First-principles data

## CaCu5-type Co$_{5}$La
SCAN results
net spin moment: 1.25 Bohr magnetons per atom
observed: saturation moment per atom 1.41 μB (4.2 K, magnetization)

## manganese(II) oxide (MnO) (R$\bar{3}$m, #166)
SCAN results
net spin moment: 0.00 Bohr magnetons per atom

## Co$_{2}$NiP$_{2}$Rh (P$\bar{6}$2m, #189)
DFT-PBE results
net spin moment: 0.14 Bohr magnetons per atom

## Co$_{2}$NiPt (P4mm, #99), on the lattice of PtNiSi2
DFT-PBEsol results
net spin moment: 1.15 Bohr magnetons per atom

## TmAu (Pm-3m)
DFT-PBE results
net spin moment: 0.66 Bohr magnetons per atom

## chromium nitride (CrN) (I4/mmm, #139), at 5 GPa
DFT-PBE results
net spin moment: 0.00 Bohr magnetons per atom

## Co (P4132)
DFT (LDA) results
net spin moment: 1.56 Bohr magnetons per atom
observed: Co (P63/mmc): saturation moment per atom 1.72 μB (from saturation magnetisation)

## FeNiPt$_{2}$ (P4/mmm, #123)
DFT (r2SCAN) results
net spin moment: 1.29 Bohr magnetons per atom

## CrGeTe$_{3}$, atomically thin sheet
HSEsol results
net spin moment: 0.60 Bohr magnetons per atom

## Na2V3Cl8 (R-3m)
DFT (LDA) results
remark: not the ground state
net spin moment: 0.69 Bohr magnetons per atom

## FeMn (P4/mmm, #123), on the lattice of MnGa
LDA (VWN) results
net spin moment: 2.05 Bohr magnetons per atom

## monoclinic Ce₂Cl₃Br₃ (Pm, No. 6), uniaxial strain ∥ [010]: -3.6%, transverse dimensions constant
DFT-PBE results
net spin moment: 0.25 Bohr magnetons per atom

## NbV3O8 (Cmmm), +1.12% shear strain between [001] and [010]
DFT-PBE results
net spin moment: 0.33 Bohr magnetons per atom

## O$_{2}$TeV$_{2}$ (I4$_{1}$md, #109), at 10 GPa
SCAN results
net spin moment: 0.56 Bohr magnetons per atom

## EuHfKNbO$_{6}$ (F$\bar{4}$3m, #216)
HSEsol results
net spin moment: 0.70 Bohr magnetons per atom

## In$_{8}$NiY$_{2}$ (P4/mmm, #123)
DFT-PBE results
net spin moment: 0.00 Bohr magnetons per atom

## Fe$_{5}$Ti$_{3}$ (Im$\bar{3}$m, #229)
DFT (r2SCAN) results
remark: doubtful
net spin moment: 0.75 Bohr magnetons per atom

## RbYCr2O6 (P4/mmm), -3.6% uniaxial strain along [100]
DFT (LDA) results
net spin moment: 0.40 Bohr magnetons per atom

## Ag$_{2}$AuCo (Pmm2, #25)
LAK results
net spin moment: 0.47 Bohr magnetons per atom

## MnTe2 (Pa-3), +1.5% biaxial strain in the (110) plane
DFT-PBE results
net spin moment: 1.06 Bohr magnetons per atom

## O$_{6}$RuSnSr$_{2}$ (I4/m, #87), +1% uniaxial strain along [001]
DFT (r2SCAN) results
net spin moment: 0.20 Bohr magnetons per atom

## Li2MgMn3O8 (R-3m)
DFT (LDA) results
net spin moment: 0.64 Bohr magnetons per atom
observed: Li2MgMn3O8 (P4332): net moment 0.643 μB/atom (roughly, at 1.8 K, by magnetisation measurements, on a polycrystal)

## LiMn3O4 (C2/m)
DFT (r2SCAN) results
net spin moment: 0.62 Bohr magnetons per atom

## nickel phosphorus trisulfide (NiPS$_{3}$) (C2/m, #12)
optB88-vdW results
net spin moment: 0.00 Bohr magnetons per atom